First-principles data

crystal; symmetry; measured; theory; result
Fe2CoIr; Fm-3m; -; r²SCAN; "largest atomic moment 3.27 μB; magnetisation 2.13 T; size of the spin polarisation at Fermi level 59 %; lead of parallel spins over the best other order 182 meV per magnetic atom"
Fe2CoGe; F-43m, No. 216; saturation moment per atom = 1.35 μB (polycrystal, 5 K, SQUID magnetometry at 5 T); r²SCAN; "largest atomic moment 2.84 μB; magnetisation 1.49 T; size of the spin polarisation at Fermi level 40 %; lead of parallel spins over the best other order 98 meV per magnetic atom"
SrMnSiO5; C2/c, No. 15; -; r²SCAN; "largest atomic moment 2.33 μB; magnetisation 0.00 T; lead of parallel spins over the best other order -58 meV per magnetic atom"
CoTiN2; I-42d, No. 122; -; r²SCAN; "largest atomic moment 2.02 μB; magnetisation 0.00 T; lead of parallel spins over the best other order -209.9 meV per magnetic atom"